Computed values

formula & symmetry & case & functional & result & measured \\
\hline
MgZn5O6 (magnesium zinc oxide) & P-3m1, no. 164 & - & r2SCAN+D3(BJ)-ATM & calculated Eg^dir 2.017 eV & - \\
zinc-blende aluminium nitride & - & +2.25% [110]/[001] shear strain & r2SCAN+D3(BJ) & calculated Eg^dir 4.840 eV & AlN (F-43m): smallest direct gap 5.93 eV (film, spectroscopic ellipsometry) \\
ordered Mg0.2Cd0.4Zn0.4Te & R3m, no. 160 & - & HSE06 hybrid DFT & calculated Eg^dir 1.695 eV & - \\
Sr2AgAuO4 (strontium silver gold oxide) & C2/m, no. 12 & - & r2SCAN meta-GGA & calculated Eg^dir 1.085 eV & - \\
Cs2LaBiS4 (cesium lanthanum bismuth sulfide) & P2/m, no. 10 & in the unit cell of Rb2LaBiS4 & r2SCAN meta-GGA & calculated Eg^dir 2.521 eV & - \\
KSr2O6I & R-3, no. 148 & - & r2SCAN+D3(BJ) & calculated Eg^dir 3.935 eV & - \\
ordered In0.6Ga0.4P0.6As0.4 & Imm2, no. 44 & +2% biaxial strain parallel to (001), zero out-of-plane strain & HSE06 hybrid DFT & calculated Eg^dir 0.912 eV; total energy per atom referenced to zero strain 9.175 meV per atom; average in-plane stress (σxx + σyy)/2 (tensile > 0) 2.868 GPa & - \\
BaSn3O4 (barium tin oxide) & P-62c, no. 190 & - & DD-r2SCANH+SOC & calculated Eg^dir 3.160 eV & - \\